Calculated properties

Formula	Space group	System	Theory	Remark	Result	experiment
Hf₃Pt	Cmcm, #63	-	r2SCAN+rVV10	doubtful: it includes the strain energy of another functional's geometry	enthalpy of formation -0.58 eV/atom	-
P₄Sn₃	P-43m, #215	-0.8% biaxial strain in the (111) plane	DFT (PBEsol)	-	strong-absorption edge at α = 10 × 10⁴ cm⁻¹ 1.428 eV; spectral reflectance at 589 nm 50.23 %; index of refraction at 589 nm 4.959; imaginary part of the refractive index at 589 nm 2.084; index of refraction at 193 nm 0.962; imaginary part of the refractive index at 193 nm 2.502	-
HgS₅SeZn₅	P3m1, #156	-1.6% uniaxial strain along [0001]	M11	-	calculated bandgap 6.74 eV	-
Br₂Xe	I4/mmm, #139	-	rVV10	-	volume 43.4 Å³/atom	-
ordered SnS₀.₈Se₁.₂	P3m1, #156	-	LC-ωPBE	-	calculated bandgap 5.59 eV	SnS0.8Se1.2 (alloy, P-3m1): band gap 1.53 eV (300 K, piezoreflectance)
Ag2ZnAl2S5	Cm	-	GW (G0W0 from r2SCAN)	-	calculated bandgap 2.51 eV	-
Mo₃Ti₄	R-3m, #166	-	r2SCAN meta-GGA	-	density of states N(E) averaged over approximately EF ± 0.2 eV 1.487 states/eV per atom; GH 38.08 GPa; aggregate Young's modulus Y (VRH) 106.2 GPa; stiffness matrix element C11 227.5 GPa; stiffness matrix element C12 166.0 GPa; stiffness matrix element C13 138.6 GPa	-
Bi-I	-	-	BEEF-vdW	doubtful: the k-mesh, or the interpolation on it, may be too coarse	density of states N(E) averaged over approximately EF ± 0.2 eV 0.108 states/eV per atom	-